Al2NP (space group P3m1), -2.4% biaxial strain in the (0001) plane
functional: GGA-PBE
lowest Γ-point phonon frequency excluding acoustic modes (imaginary reported as negative): 141.9 cm^-1

GeSi5N8 (space group Pm), -0.8% biaxial strain in the (010) plane
functional: SevenNet-0+D3(BJ) (machine-learned potential)
volume per atom: 10.6 Å3/atom

ZnAl2O4 (space group Fd-3m), on the lattice of ZnGa2O4
functional: SevenNet-l3i5 (machine-learned potential)
remark: without LO-TO splitting
highest Γ-point phonon frequency: 657 cm^-1
lab value: unstrained ZnAl2O4 (Fd-3m): highest zone-centre phonon = 758 cm⁻¹ (single crystal, Raman)

Mn2FePtZn4 (space group Pmmm), +1% uniaxial strain along [100]
functional: GGA-PBEsol
volume per atom: 13.1 Å3/atom

ZnSiN2 (space group R3m), at 15 GPa
functional: MS2
electron effective mass m*: 0.44 m₀

OsIrS4 (space group P2/m), at 0.5 GPa
functional: rVV10
d_max from Os to its first coordination shell: 2.404 Å
volume change: -0.829 %

Cs4TlF5 (space group C2/m)
functional: GGA-PBEsol
remark: doubtful
electron effective mass m*: 1.03 m₀

Ge3Hf3N8 (space group P-6), -2% biaxial strain in the (0001) plane
functional: GGA-PBE
volume per atom: 14.5 Å3/atom